First-principles data

According to HSE06 hybrid DFT, orthorhombic Bi24O33(AsO4)2 in P222 has a theoretical band gap of 2.8 eV.

At the HSE06 hybrid DFT level, tetragonal K2HgO2 in I4/mmm shows a theoretical band gap of 3.5 eV.

At the HSE06 hybrid DFT level, trigonal Li2Ca3Zn2P4 in P-3m1 shows a theoretical band gap of 1.5 eV.

According to r2SCAN meta-GGA, hexagonal BaAg2Zn3 in P6/mmm has a theoretical band gap of 0.0 eV.

At the HSE06 hybrid DFT level, monoclinic CaHf(AsO4)2 in C2/m shows a theoretical band gap of 5.4 eV.

According to HSE06 hybrid DFT, tetragonal AgMg2InTe4 in I-42m has a theoretical band gap of 2.0 eV.

According to r²SCAN+rVV10, Ag2BeSnS4 in I-4 has a theoretical band gap of 1.4 eV.

At the DD-RSH-CAM with spin-orbit coupling level, scheelite-type CaMoO4 in I41/a shows a theoretical band gap of 6.4 eV. As measured, it has a band gap of 4.5 eV (tetragonal scheelite, single crystal, optical absorption).